{"compound": "ordered Hf0.5Ti0.5B2", "space_group": "P6/mmm, #191", "system": "(2+2) SL", "method": "PET-OMAD-S (machine-learned potential)", "atomic volume [A^3/atom]": 9.1}
{"compound": "ScAuGe", "space_group": "F-43m", "method": "AM05", "formation enthalpy [eV atom⁻¹]": -0.73}
{"compound": "NbRh2", "space_group": "P63/mmc", "method": "PBEsol", "lowest zone-centre optic mode frequency (negative when imaginary) [cm⁻¹]": 32.59, "phonon-limited basal-plane resistivity at 300 K [micro-ohm cm]": 88.62, "phonon-limited resistivity along the c axis at 300 K [micro-ohm cm]": 43.78, "total EPC strength λ": 0.960, "electron MFP at 300 K [nm]": 2.151}
{"compound": "ordered YGa0.5Al0.5N2", "space_group": "I-4, #82", "method": "PET-OMat-S (machine-learned potential)", "atomic volume [A^3/atom]": 13.3}
{"compound": "NiTa", "space_group": "P4/nmm, #129", "method": "PBEsol", "incompressibility [GPa]": 230}
{"compound": "Sn3SiGe4", "space_group": "Cm", "system": "at 2 GPa", "method": "LDA", "N(E) within ~0.2 eV of E_F [states/eV per atom]": 0.072}
{"compound": "ordered Al0.5Ga0.5Sb0.25As0.75", "space_group": "Pmm2, #25", "system": "+1.5% biaxial strain parallel to (001)", "method": "r2SCAN", "atomic volume [A^3/atom]": 24.7}
{"compound": "Ga2AlP2As", "space_group": "P-3m1, #164", "method": "PBEsol", "theoretical density [g/cm^3]": 4.922, "mean nearest-neighbor separation [Å]": 2.547, "lattice parameter along the a axis [Å]": 3.601, "c-axis lattice parameter [Å]": 9.112, "average nearest-neighbor distance at the 6-coordinate Ga site [Å]": 2.597}
{"compound": "tetragonal perovskite SrRuO3", "space_group": "I4/mcm, #140", "system": "+0.5% biaxial strain parallel to (110)", "method": "PET-OMat-S (machine-learned potential)", "strain energy E_s [meV/atom]": 0.632, "mean biaxial stress (tension positive) [GPa]": 1.626}
{"compound": "BaAu3Si", "space_group": "I4mm", "method": "PET-MAD-S 1.6 (machine-learned potential)", "atomic volume [A^3/atom]": 22.8}
{"compound": "WNi2", "space_group": "Immm, #71", "method": "r2SCAN", "formation enthalpy [eV atom⁻¹]": -0.04}
{"compound": "Sr2GeO4", "space_group": "I4/mmm, #139", "system": "+1.5% biaxial strain parallel to (001)", "method": "PET-MAD-S 1.6 (machine-learned potential)", "atomic volume [A^3/atom]": 13.3}
{"compound": "Zn3V2O8", "space_group": "P-1, #2", "system": "P = 15 GPa", "method": "GLLB-SC", "calculated lowest direct band-gap energy E_dir [eV]": 3.518, "experimental value": "Zn3V2O8 (Cmce) at ambient pressure: band gap 2.96 eV (powder, UV-vis absorption edge with integrating sphere)"}
{"compound": "ordered In0.5Ga0.25Al0.25As0.75P0.25", "space_group": "Cm, #8", "system": "+2% biaxial strain parallel to (001)", "method": "r2SCAN+SOC", "strain energy E_s [meV/atom]": 7.256, "mean biaxial stress (tension positive) [GPa]": 2.297}
{"compound": "Cs3ClBr2", "space_group": "P-3m1, #164", "method": "LDA", "formation enthalpy [eV atom⁻¹]": -2.28}
{"compound": "Na2CsNbO4", "space_group": "I-42m, #121", "system": "-3% biaxial strain parallel to (001)", "method": "HSE06", "calculated lowest direct band-gap energy E_dir [eV]": 5.414, "strain energy E_s [meV/atom]": 8.644, "mean biaxial stress (tension positive) [GPa]": -2.533}
{"compound": "MgTe", "space_group": "P42/mnm, #136", "method": "G0W0+BSE", "n_BSE(589 nm)": 2.390}
{"compound": "ScNbO4", "space_group": "I41/amd", "method": "r2SCAN", "effective mass of electrons [m_0]": 0.99}
{"compound": "Al2NP", "space_group": "P-4m2, #115", "system": "-2.4% uniaxial strain parallel to [100]", "method": "PBEsol", "remark": "doubtful", "total EPC strength λ": 0.279}
{"compound": "Zn2SSe", "space_group": "R3m", "method": "PBEsol on HSE06 bands+SOC", "electron mobility (directional average, 300 K) [cm2/V·s]": 511.4, "electron mobility perpendicular to the c axis at 300 K [cm2/V·s]": 511.8, "μ_n (∥ c, T = 300 K) [cm2/V·s]": 510.6, "isotropically averaged hole mobility (T = 300 K) [cm2/V·s]": 80.49, "μ_h (⊥ c, 300 K) [cm2/V·s]": 107.5, "μ_h,c (300 K) [cm2/V·s]": 26.41}
{"compound": "Ti3C2Ge", "space_group": "P63/mmc, #194", "system": "(0001) biaxial strain, ε_∥ = +1.6%, ε_⊥ = 0", "method": "optB88-vdW", "N(E) within ~0.4 eV of E_F [states/eV per atom]": 0.348}
{"compound": "Rb2TiCl2I4", "space_group": "C2/m", "method": "r2SCAN", "lowest zone-centre optic mode frequency (negative when imaginary) [cm⁻¹]": 15.54}
{"compound": "ZrPd2O6", "space_group": "P-31m, #162", "system": "-1% uniaxial strain parallel to [1-100]", "method": "HLE17", "calculated electronic band gap [eV]": 1.26}
{"compound": "ZrAl2Si", "space_group": "I4/mmm, #139", "method": "PBEsol", "remark": "without LO-TO splitting", "highest optical phonon frequency at Γ [cm⁻¹]": 337}